First-principles data

UPTe [P4/nmm] / BEEF-vdW (remark: doubtful) / average volume per atom: 25 Å³ per atom [expt.: UPTe (I4/mmm): volume = 23.85 Å³/atom (diffraction)]
C8H8N2O2 [C2/c], at a pressure of 4.5 GPa / r2SCAN+D4 / average volume per atom: 8 Å³ per atom [expt.: C8H8N2O2 (C2/c) at ambient pressure: volume = 9.38 Å³/atom (133 K, diffraction)]
As3N5 [C2/c], at 20 GPa / PBEsol / average volume per atom: 11 Å³ per atom
Sc2Ru6B [Fm-3m] / PET-MAD-S 1.6 (machine-learned potential) / average volume per atom: 14 Å³ per atom
ScPt5Sb [P4/mmm], at a pressure of 1.5 GPa / PBEsol / average volume per atom: 17 Å³ per atom
KAlSe2 [I4/mcm] / r2SCAN / average volume per atom: 26 Å³ per atom
CuPtO3 [Cmmm] / MACE-MPA-0 (machine-learned potential) / average volume per atom: 11 Å³ per atom
Fe4CoNi3B4 [Amm2] / PET-OMat-S (machine-learned potential) / average volume per atom: 9 Å³ per atom
ordered W0.5Mo0.5Ni [P4/mmm] / PBEsol / average volume per atom: 13 Å³ per atom
Sn3Zn2Te5 [R-3m], at a pressure of 2 GPa / PBEsol / average volume per atom: 26 Å³ per atom
HfCo4Ge3 [I4/mmm] / HSEsol (remark: doubtful: it relaxed to a cell whose proportions differ from the given one's by over 8%) / average volume per atom: 13 Å³ per atom
phosphorus trifluoride [Ama2] / HSE06+D3 (remark: doubtful: two programs disagree under rev-vdW-DF2) / average volume per atom: 18 Å³ per atom
germanium dioxide [P21/c] / rev-vdW-DF2 / average volume per atom: 18 Å³ per atom [expt.: GeO2 (P42/mnm): volume = 9.22 Å³/atom (diffraction)]
NaAgCdSeS [P3m1], +1.5% [1-100] uniaxial strain / CHGNet 0.3.0 (machine-learned potential) / average volume per atom: 24 Å³ per atom
Ga8TeSe4S3 [P3m1], at a pressure of 4 GPa / r2SCAN+D3(BJ) / average volume per atom: 22 Å³ per atom
Mo2TiSe6 [P-31m] / SCAN+rVV10 / average volume per atom: 21 Å³ per atom
Sc2NaAgTe4 [Ima2] / PBEsol / average volume per atom: 27 Å³ per atom
MgHg3Se2Te2 [Cmm2] / LDA / average volume per atom: 30 Å³ per atom
MgIrLi2 [F-43m] / LDA / average volume per atom: 14 Å³ per atom
Sc4CSeS2 [P-1] / PBEsol / average volume per atom: 17 Å³ per atom
Ti4NiAl5 [P4/mmm] / PET-OMat-S (machine-learned potential) / average volume per atom: 15 Å³ per atom
SnTeS4 [P-1], -1% (100) biaxial strain / rev-vdW-DF2 / average volume per atom: 24 Å³ per atom
Ta6HfRu [Fmmm] / r2SCAN / average volume per atom: 18 Å³ per atom
HfTi4N [C2/c], +1.2% (010) biaxial strain / PET-MAD-S 1.6 (machine-learned potential) / average volume per atom: 16 Å³ per atom